Calculated properties

## Co4Ge3Mg3 (space group Cmcm)
DFT-r2SCAN results
cell volume per atom: 14.8 Å³/atom

## KNdF4 (space group Pnma)
r2SCAN0 results
cell volume per atom: 14.9 Å³/atom

## CCu2Te3 (space group C2/m)
r2SCAN+rVV10 results
cell volume per atom: 23.1 Å³/atom

## Zr(CO3)2 (space group P-1)
r2SCAN+rVV10 results
cell volume per atom: 12.3 Å³/atom

## Al2LaV (space group R-3m)
DFT-r2SCAN results
cell volume per atom: 21.1 Å³/atom

## BrF5 (space group P-1)
r2SCAN+rVV10 results
cell volume per atom: 13.9 Å³/atom

## GeIn2PtS5 (space group P4/mmm)
r2SCAN+rVV10 results
cell volume per atom: 20.1 Å³/atom

## CuPd2Zn3 (space group P4/mmm), no spin
DFT-r2SCAN results
cell volume per atom: 13.4 Å³/atom

## SSnZn (space group Pmm2), no spin
r2SCAN+rVV10 results
cell volume per atom: 21.8 Å³/atom

## AsNb (space group Pnma)
DFT-r2SCAN results
cell volume per atom: 18.1 Å³/atom
lab value: AsNb (I41md): volume 17.39 Å³/atom (diffraction)

## NaNi2O6Sr2 (space group C2/c)
r2SCAN+U results
cell volume per atom: 12.2 Å³/atom

## N4Ta3 (space group I-43d)
DFT-r2SCAN results
cell volume per atom: 14.2 Å³/atom

## AlAuSi2 (space group R-3m)
DFT-r2SCAN results
cell volume per atom: 19.2 Å³/atom

## SiSn2 (space group P-1)
DFT-r2SCAN results
cell volume per atom: 30.1 Å³/atom

## Fe4O9W2 (space group Cc)
r2SCAN+U results
cell volume per atom: 11.2 Å³/atom

## BCuS2 (space group P-42m)
DFT-r2SCAN results
cell volume per atom: 18.3 Å³/atom

## Fe2Mg2Se5 (space group Pbcm)
r2SCAN+rVV10 results
cell volume per atom: 22.3 Å³/atom

## BaO4Ti2 (space group C2)
r2SCAN+U results
cell volume per atom: 17.0 Å³/atom

## SrIn2WTe6 (space group P1)
DFT-r2SCAN results
cell volume per atom: 35.6 Å³/atom

## Ga2O3Zr (space group P21/m)
DFT-r2SCAN results
cell volume per atom: 14.5 Å³/atom

## AuHfIn (space group F-43m)
DFT-r2SCAN results
cell volume per atom: 22.1 Å³/atom

## Co4PdZn5 (space group P21)
DFT-r2SCAN results
cell volume per atom: 12.6 Å³/atom

## As2NiRb2 (space group Cmcm)
DFT-r2SCAN results
cell volume per atom: 29.1 Å³/atom

## Gd2MoO5 (space group P4/m)
DFT-r2SCAN results
cell volume per atom: 13.7 Å³/atom

## In2N4SnSr (space group P3121)
DFT-r2SCAN results
cell volume per atom: 16.3 Å³/atom

## GeSe4Si (space group I-4)
r2SCAN+rVV10 results
cell volume per atom: 26.3 Å³/atom

## Nb2O4Ti (space group P-1)
r2SCAN+U results
cell volume per atom: 12.3 Å³/atom

## MoO7Y2 (space group P21/c)
r2SCAN+rVV10 results
cell volume per atom: 13.5 Å³/atom

## AlSiTeY (space group P3m1)
r2SCAN+rVV10 results
cell volume per atom: 25.9 Å³/atom

## Ge6Rh6ScY4 (space group Im-3m)
DFT-r2SCAN results
cell volume per atom: 18.1 Å³/atom

## Ni9Ta2W (space group I4/mmm)
DFT-r2SCAN results
cell volume per atom: 11.9 Å³/atom

## GaSb2Sc (space group Pmn21)
r2SCAN+rVV10 results
cell volume per atom: 26.9 Å³/atom